DFT results

As measured, In (face-centred tetragonal, I4/mmm) has a density of 7.29 g/cm³ (293 K, X-ray diffraction). Within DFT (PBE), bcc indium metal is found to have a unit cell dimension a of 3.816 Å, a volumetric mass density of 6.861 g/cm³, a mean distance to the closest neighbouring atom of 3.305 Å and an average distance between In and its 8 nearest neighbours of 3.305 Å.
Within DFT (PBE), ordered In$_{0.8}$Ga$_{0.2}$P in Cm, monoclinic is found to have a unit cell dimension a of 7.191 Å, a b-axis length of 4.152 Å and a length of lattice vector c of 17.14 Å.
Within r2SCAN meta-GGA, TiRuO$_4$ (titanium ruthenium oxide) in P$\bar{4}$2$_1$m, tetragonal is found to have a unit cell dimension a of 4.611 Å, a length of lattice vector c of 5.912 Å, a volumetric mass density of 5.625 g/cm³, a mean distance to the closest neighbouring atom of 1.932 Å and a shortest interatomic distance of 1.932 Å.
Within DFT (PBE), the point defect $\mathrm{Sb_{Ge}}$ in zincblende Si$_{0.5}$Ge$_{0.5}$ in F$\bar{4}$3m, cubic (1/16 substitution) is found to have a unit cell dimension a of 5.624 Å, a ⟨d⟩ from the doped site to its 4 NNs of 2.605 Å and a per-atom volume change ΔV/V$_0$ of 1.419 %.
Within r2SCAN meta-GGA, Mg$_2$Pb$_4$S$_5$Se in P3m1, trigonal is found to have a unit cell dimension a of 4.041 Å and a length of lattice vector c of 20.35 Å.
The point defect $\mathrm{Ga_{Ti}}$ in strontium titanium oxide (SrTiO$_3$) in Pm, monoclinic (1/6 substitution) was studied in DFT (PBEsol), where its unit cell dimension a equals 3.896 Å, its b-axis length equals 3.896 Å, its length of lattice vector c equals 3.899 Å, its ⟨d⟩ from the doped site to its 6 NNs equals 1.972 Å and its per-atom volume change ΔV/V$_0$ equals -0.027 %.
Measurements on TiO2 (I41/amd) find a = 3.782, c = 9.502 Å (anatase). Within r2SCAN meta-GGA, anatase titanium(IV) oxide is found to have a unit cell dimension a of 3.786 Å and a length of lattice vector c of 9.591 Å.
NbTiN$_2$ (niobium titanium nitride) in P3m1, trigonal was studied in DFT (PBE), where its unit cell dimension a equals 3.205 Å, its length of lattice vector c equals 5.710 Å, its volumetric mass density equals 5.518 g/cm³, its mean distance to the closest neighbouring atom equals 1.975 Å and its shortest interatomic distance equals 1.946 Å.
Within DFT (PBEsol), Sc$_2$AlN$_3$ (scandium aluminum nitride) in Cmc2$_1$, orthorhombic is found to have a unit cell dimension a of 10.64 Å, a b-axis length of 6.134 Å, a length of lattice vector c of 4.439 Å, a volumetric mass density of 3.643 g/cm³, a mean distance to the closest neighbouring atom of 1.964 Å and a shortest interatomic distance of 1.885 Å.
Measurements on NiMnSb (F-43m) find a = 5.909 Å (C1_b half-Heusler, 298 K) and a density of 7530 kg/m³ (C1_b half-Heusler). half-Heusler NiMnSb in F-43m was studied in DFT (PBE), where its unit cell dimension a equals 5.910 Å, its volumetric mass density equals 7.576 g/cm³, its mean distance to the closest neighbouring atom equals 2.559 Å and its shortest interatomic distance equals 2.559 Å.
Within r2SCAN meta-GGA, high-temperature clinoenstatite (MgSiO3) in C2/c is found to have a unit cell dimension a of 10.06 Å, a b-axis length of 8.700 Å and a length of lattice vector c of 5.303 Å.
In the lab, GaTe (P63/mmc) shows a = 4.06, c = 16.96 Å (GaS type). In the lab, GaTe (monoclinic, C2/m) shows a density of 5.44 g/cm³. hexagonal gallium monotelluride in P6$_3$/mmc, hexagonal was studied in PBE+D3(BJ), where its unit cell dimension a equals 4.075 Å, its length of lattice vector c equals 16.65 Å, its volumetric mass density equals 5.475 g/cm³, its mean distance to the closest neighbouring atom equals 2.560 Å and its average spacing between neighboring layers equals 8.323 Å.
Within DFT (PBEsol), the point defect $\mathrm{Cd_{Sn}}$ in Ni$_3$Sn intermetallic in P6$_3$/mmc, hexagonal (1/6 substitution) is found to have a unit cell dimension a of 5.238 Å, a length of lattice vector c of 4.181 Å, a ⟨d⟩ from the doped site to its 12 NNs of 2.633 Å and a per-atom volume change ΔV/V$_0$ of -0.032 %.
In experiments on KFe2As2 (I4/mmm), a = 3.841, c = 13.837 Å (ThCr2Si2-type tetragonal (122-type), powder). Within DFT (PBEsol), KFe$_2$As$_2$ (potassium iron arsenide) in I4/mmm, tetragonal is found to have a unit cell dimension a of 3.689 Å, a length of lattice vector c of 13.89 Å, a volumetric mass density of 5.280 g/cm³, a mean distance to the closest neighbouring atom of 2.521 Å and a shortest interatomic distance of 2.319 Å.
Within r2SCAN meta-GGA, P substituting for C (site 3 of 5) in Ti2NbTa2C5 in R3m (5% P) is found to have a unit cell dimension a of 3.152 Å, a length of lattice vector c of 38.55 Å, a ⟨d⟩ from the doped site to its 6 NNs of 2.402 Å and a per-atom volume change ΔV/V$_0$ of 2.361 %.
As measured, BiTe (P-3m1) has a = 6.47 Å (298 K). Within PBE+D3(BJ), BiTe in P-3m1 is found to have a unit cell dimension a of 4.421 Å and a length of lattice vector c of 23.74 Å.